Calculated properties

PdNi₅ (space group No. 189), fixed MnNi₅ cell
functional: PBEsol+SOC
density of states within about 0.2 eV of the Fermi level: 1.857 states/eV per atom
largest spin moment on one atom: 0.660 μB
largest orbital moment on one atom, in size: 0.050 μB

BaIr (space group No. 63)
functional: SCAN
remark: doubtful
mean Fermi velocity: 3.771 10⁵ m/s

NbIr (space group No. 123), [001] axis strained by +2%, remaining dimensions unchanged
functional: r²SCAN
remark: doubtful
energy relative to the unstrained cell: 8.733 meV/atom

Al₈As₇Sb (space group No. 121)
functional: r²SCAN
density: 3.787 g/cm³
mean distance to the nearest neighbour: 2.473 Å
lattice constant a: 5.741 Å
lattice constant c: 22.94 Å
mean distance from the Al site to its 4 nearest neighbours: 2.486 Å

Ta2O5 (space group C2/m), +2.4% uniaxial strain along [100], other dimensions held
functional: DD-r2SCANH
calculated smallest direct gap: 5.793 eV
measured: unstrained Ta2O5 (Amm2): band gap = 4.0 eV (powder, diffuse reflectance)

HfTa₂Si₂ (space group No. 127)
functional: r²SCAN
density: 12.21 g/cm³
mean distance to the nearest neighbour: 2.558 Å
lattice constant a: 6.823 Å
lattice constant c: 3.484 Å
mean distance from the Hf site to its 4 nearest neighbours: 2.696 Å

Sn₃Ge₂ (space group No. 44), [001] axis strained by -1.5%, remaining dimensions unchanged
functional: PBEsol
density of states within about 0.2 eV of the Fermi level: 0.087 states/eV per atom
energy relative to the unstrained cell: 1.733 meV/atom
uniaxial stress, positive in tension: -1.102 GPa

TaMnIr₂ (space group No. 47), biaxially strained by +1.5% in the (001) plane
functional: r²SCAN
remark: not the ground state
density of states within about 0.4 eV of the Fermi level: 0.602 states/eV per atom
spin polarisation near the Fermi level: 0.83 %
largest spin moment on one atom: 3.187 μB

orthorhombic chromium monoboride, under +1.5% shear between [001] and [100]
functional: r²SCAN
mean distance to the nearest neighbour: 1.950 Å
shortest distance from B to its first shell of neighbours: 1.770 Å
longest distance from B to its first shell of neighbours: 1.770 Å

Ni₃InSnS₂ (space group No. 166)
functional: vdW-DF3-opt2
density of states within about 0.2 eV of the Fermi level: 0.522 states/eV per atom

BaPb₂Te₃ (space group No. 164), biaxially strained by +0.5% in the (0001) plane
functional: LDA
electron effective mass: 0.17 m_e

V₂S₃ (vanadium sesquisulfide) (space group No. 167)
functional: r2SCAN-L
remark: doubtful: it includes the strain energy of another functional's geometry
formation energy: -1.04 eV/atom

Rb5RhTeO2 (space group P4/mmm)
functional: DD-r2SCANH
calculated band gap: 3.43 eV

RhSn₂ (space group No. 64), [100] axis strained by +2%, remaining dimensions unchanged
functional: HSE06
remark: doubtful: the average over energy may be far from the value at the Fermi level itself, and can even change the other way
density of states within about 0.4 eV of the Fermi level: 0.292 states/eV per atom

HfTiVTe₆ (space group No. 156)
functional: rev-vdW-DF2
density of states within about 0.2 eV of the Fermi level: 0.566 states/eV per atom
spin polarisation near the Fermi level: 38.91 %
largest spin moment on one atom: 1.344 μB

KLiTlAs (space group R3m)
functional: LDA
volume: 26.2 Å³/atom

ScBiO₃ (space group No. 9), uniaxial strain ∥ [001]: +1.5%
functional: MACE-MPA-0+D3(BJ) (machine-learned potential)
energy relative to the unstrained cell: 1.644 meV/atom
uniaxial stress, positive in tension: 2.545 GPa

NaGdSe₂ (space group No. 166)
functional: PET-OMat-S (machine-learned potential)
elastic constant C44: 17.72 GPa
Poisson's ratio (Hill average): 0.257
longitudinal speed of sound in a polycrystal: 3.568 km/s
transverse speed of sound in a polycrystal: 2.041 km/s
elastic Debye temperature: 226.2 K

β-SnSe (space group Cmcm)
functional: r²SCAN
hole mass (harmonic mean over directions): 0.102 m_e
measured: SnSe (orthorhombic, Pnma): hole mass = 0.15 m_e (density-of-states)

Sn3Bi2Se6 (space group P-31m)
functional: PET-MAD-S 1.6 (machine-learned potential)
shear modulus (Hill average): 20.67 GPa
Young's modulus (Hill average): 52.87 GPa
Poisson's ratio (Hill average): 0.279
longitudinal speed of sound in a polycrystal: 3.253 km/s
transverse speed of sound in a polycrystal: 1.800 km/s
elastic Debye temperature: 193.2 K

C₆H₁₂N₂PdS₄ (space group No. 2)
functional: rVV10
remark: doubtful
electron effective mass: 5.25 m_e

Co₅Cu (space group No. 187)
functional: PBEsol
density of states within about 0.2 eV of the Fermi level: 0.840 states/eV per atom
spin polarisation near the Fermi level: -58.59 %
largest spin moment on one atom: 1.599 μB

Cd4ZnS5 (space group I-4m2)
functional: r²SCAN
volume: 24.2 Å³/atom

Ga₂InNAs₂ (space group No. 156)
functional: PET-OMat-S (machine-learned potential)
remark: without LO-TO splitting
highest zone-center phonon: 537 cm-1

C₆H₁₄N₂ (space group No. 14), biaxially strained by +1.5% in the (001) plane
functional: r2SCAN+D3(BJ)
hole mass (harmonic mean over directions): 2.237 m_e

Ca₅Bi₂O₂ (space group No. 123)
functional: HSE06
calculated band gap: 1.38 eV

MnPtCo₂ (space group No. 123)
functional: SevenNet-l3i5 (machine-learned potential)
lowest optical phonon at the zone centre (negative if imaginary): 49.31 cm⁻¹

C2Cl4N3P (space group Cmcm)
functional: HSE06+D3(BJ)
volume: 19.5 Å³/atom

Cd2In2O5 (space group R3m)
functional: HSE06
volume: 14.7 Å³/atom

Sr₄CrFeO₆ (space group No. 12), uniaxial strain ∥ [001]: +0.8%
functional: PBEsol
magnetic moment: 0.13 μB/atom

Mg₂GeO₄ (magnesium orthogermanate) (space group No. 122), biaxially strained by -3% in the (001) plane
functional: r²SCAN
volume: 11.8 Å³/atom
measured: unstrained Mg2GeO4 (Fd-3m): volume = 10.01 Å³/atom (diffraction)

ferroelectric lithium tantalate (space group No. 161), under +2.25% shear between [0001] and [11-20]
functional: PBEsol0
calculated smallest direct gap: 5.985 eV
measured: unstrained LiTaO3 (R3c): smallest direct gap = 4.9 eV (298 K)